DFT results

Compound & Symmetry & Case & Theory & Remark & Result & observed \\
\hline
K₅As₄ & P1 & - & r2SCAN+rVV10 & with most of the surface rearranged & mean surface energy of the equilibrium shape 0.24 J/m²; share of the equilibrium shape on its main form of face 40 %; flatness of the equilibrium shape 1.57; elongation of the equilibrium shape 1.43; sphericity of the equilibrium shape 0.85; formation energy of a 5 nm particle -0.422 eV per atom & - \\
Ni₃VW₂O₁₂ & P2/c & - & DFT-r2SCAN & - & density 7.06 g/cm³; energy above competing phases 41 meV/atom; cohesive energy 5.74 eV/atom & - \\
ZnMnN₂ & P3m1 & compare: mixture & RPBE against the same mixture relaxed again & - & energy in RPBE above the mixture of its competing phases 57 meV per atom & - \\
Li₆Zr₂O₇ & C2/c & - & DFT-r2SCAN & - & volume 10.4 Å³/atom & volume = 10.46 Å³/atom (diffraction) \\
GaAsO₃ & P6₃22 & - & r2SCAN+rVV10 & - & bulk modulus 53 GPa & - \\
B3 AgCl & - & - & r2SCAN+rVV10 & - & density 4.55 g/cm³; energy above competing phases 93 meV/atom; cohesive energy 2.82 eV/atom & AgCl (Fm-3m): density = 5.589 g/cm³ (273 K, given as specific gravity), cohesive energy = 533.3 kJ/mol, or 2.7636 eV per atom (enthalpy of atomisation at 298.15 K) \\
Pt₂As(112̄2) & P6₃/mmc & - & DFT-r2SCAN & - & work function 5.18 eV & - \\
Zr36Cd18N19 & P3m1 & - & DFT-PBEsol & - & shear modulus 71 GPa; Young's modulus 182 GPa & - \\
YBi₂Mn₃O₁₁(110) & Pn3̄ & - & DFT-r2SCAN & - & surface energy 1.01 J/m2 & - \\
NiO(OH)₂ & P2₁2₁2₁ & - & a learned potential, on slabs that it relaxed and DFT didn't & - & mean surface energy of the equilibrium shape, from slabs that a learned potential relaxed and DFT didn't 0.52 J/m²; share of the equilibrium shape on its main form of face, from slabs that a learned potential relaxed and DFT didn't 66 %; flatness of the equilibrium shape, from slabs that a learned potential relaxed and DFT didn't 1.08; elongation of the equilibrium shape, from slabs that a learned potential relaxed and DFT didn't 3.35; sphericity of the equilibrium shape, from slabs that a learned potential relaxed and DFT didn't 0.77 & - \\
SrPbTe2 & I41/amd & - & r2SCAN+rVV10 & - & shear modulus 23 GPa; Young's modulus 57 GPa & - \\
CdGeN₂ & Pna2₁ & - & DFT-r2SCAN & - & calculated band gap 1.44 eV & - \\
KMnS₂ & I4̄2d & - & DFT-r2SCAN & - & bulk modulus 34 GPa & - \\
cavoite (CaV₃O₇) & - & - & r2SCAN+U & the magnetic order is undecided & magnetic moment 0.00 μB/atom & - \\
RaSi2S5 & I-42d & - & DFT-r2SCAN & - & magnetic moment 0.00 μB/atom & - \\
VBO4 & I-4 & (100) surface & HSE06, as a correction to r2SCAN+rVV10 & - & ionisation energy by HSE06 9.97 eV; electron affinity by HSE06 at the most stable face 5.43 eV & - \\